{"compound": "SnGeO2F4", "space_group": "P-1", "method": "HSE06", "theoretical bandgap energy [eV]": 4.03}
{"compound": "TaIr5Zn2", "space_group": "I4/mmm", "method": "r2SCAN", "theoretical bandgap energy [eV]": 0.00}
{"compound": "orthorhombic SrPbO3", "space_group": "Pnma", "method": "HSE06", "theoretical bandgap energy [eV]": 1.41, "measured": "band gap 1.76 eV (optical)"}
{"compound": "Zn3BeO4", "space_group": "I-42m", "method": "r2SCAN", "theoretical bandgap energy [eV]": 2.14}
{"compound": "Y3Si6N11", "space_group": "P4bm", "method": "HSE06", "theoretical bandgap energy [eV]": 4.34}
{"compound": "SnGeP4N8", "space_group": "Pc", "method": "HSE06", "theoretical bandgap energy [eV]": 3.72}
{"compound": "IrSbTe", "space_group": "Pmn2_1", "method": "r²SCAN+rVV10", "remark": "without spin-orbit coupling", "theoretical bandgap energy [eV]": 0.06}
{"compound": "Hf2GaGe", "space_group": "Pmma", "method": "r2SCAN", "theoretical bandgap energy [eV]": 0.00}
{"compound": "Sr2Al7Ge", "space_group": "P4/mmm", "method": "r2SCAN", "theoretical bandgap energy [eV]": 0.00}
{"compound": "BaHgSe2", "space_group": "Cmc21", "method": "HSE06", "theoretical bandgap energy [eV]": 2.64, "measured": "BaHgSe2 (Pmc21): band gap 1.56 eV (optical diffuse reflectance spectroscopy)"}
{"compound": "ThCN", "space_group": "C2/m", "method": "r2SCAN", "theoretical bandgap energy [eV]": 1.86}
{"compound": "Ge2TeI2", "space_group": "R-3m", "method": "rev-vdW-DF2", "theoretical bandgap energy [eV]": 1.22}
{"compound": "Ni7Ir3", "space_group": "C2/m", "method": "r2SCAN", "theoretical bandgap energy [eV]": 0.00}
{"compound": "Cs2Sn2Te5", "space_group": "I-42m", "method": "HSE06+D3", "theoretical bandgap energy [eV]": 1.50}
{"compound": "TlBaCaY(C2O4)4·8H2O", "space_group": "I-4", "method": "HSE06", "theoretical bandgap energy [eV]": 4.57}
{"compound": "Ba2CuTaNb2O10", "space_group": "P4/mmm", "method": "HSE06", "theoretical bandgap energy [eV]": 1.97}
{"compound": "CaF2", "space_group": "Fm-3m", "method": "HSE06", "theoretical bandgap energy [eV]": 9.53, "measured": "optical gap 11.11 eV (single crystal, synchrotron normal-incidence reflectance)"}
{"compound": "Ca2As2O7", "space_group": "P21/m", "method": "r2SCAN", "theoretical bandgap energy [eV]": 4.42}
{"compound": "NdRhO3", "space_group": "Pnma", "method": "HSE06", "remark": "4f levels left out", "theoretical bandgap energy [eV]": 2.64}
{"compound": "Sc2TaC3", "space_group": "P-3m1", "method": "r2SCAN", "theoretical bandgap energy [eV]": 0.00}
{"compound": "VO2F", "space_group": "Pcca", "method": "HSE06", "theoretical bandgap energy [eV]": 2.73}
{"compound": "Rb4Hf2ZrSn2O12", "space_group": "P-3m1", "method": "G0W0 with spin-orbit coupling", "theoretical bandgap energy [eV]": 4.65}
{"compound": "Ni4GaSi7", "space_group": "R3m", "method": "r2SCAN", "theoretical bandgap energy [eV]": 0.00}
{"compound": "W2TeSe2S", "space_group": "P3m1", "method": "HSE06", "theoretical bandgap energy [eV]": 1.14}
{"compound": "Na3TeF", "space_group": "Pm-3m", "method": "r²SCAN+rVV10", "theoretical bandgap energy [eV]": 3.06}
{"compound": "LaRhPdP", "space_group": "Cmcm", "method": "PBEsol", "theoretical bandgap energy [eV]": 0.00}
{"compound": "WTe2", "space_group": "R3m", "method": "HSE06", "theoretical bandgap energy [eV]": 1.39, "measured": "WTe2 (1T', 6-layer polytype): band gap 0.06 eV (quantum spin Hall monolayer on bilayer graphene/6H-SiC, ARPES)"}
{"compound": "TiGe6NbMoF24", "space_group": "P-1", "method": "r²SCAN+U+rVV10", "theoretical bandgap energy [eV]": 2.81}
{"compound": "MgCd4S5", "space_group": "I-4", "method": "HSE06", "theoretical bandgap energy [eV]": 2.59}
{"compound": "Ni4GeAs", "space_group": "Pnma", "method": "r2SCAN", "theoretical bandgap energy [eV]": 0.00}
{"compound": "Ba4WO7", "space_group": "P2_1", "method": "B3LYP", "theoretical bandgap energy [eV]": 4.52}
{"compound": "Mg5InAl9Te20", "space_group": "I-4", "method": "HSE06", "theoretical bandgap energy [eV]": 2.72}